Computed values

sodium osmium oxide (NaOsO3) (R-3c) / r2SCAN meta-GGA / largest altermagnetic splitting 0.18 eV / mean altermagnetic splitting 0.042 eV / lead of the best altermagnetic order over the best other 135.5 meV per magnetic atom
TiPN3 (Pm) / r2SCAN+rVV10 / calculated band gap 1.0 eV
gadolinium orthoborate (P2_1/c) / DFT (PBE) / net magnetic moment 0.0 μB/atom; vs lab value: GdBO3 (C2/c): saturation moment per atom 1.32 μB (powder, 2 K, magnetisation saturated in 9 T)
Sn2BiSe2Br3 (Cmc2_1) / r2SCAN+rVV10 / volume 31 Å³/atom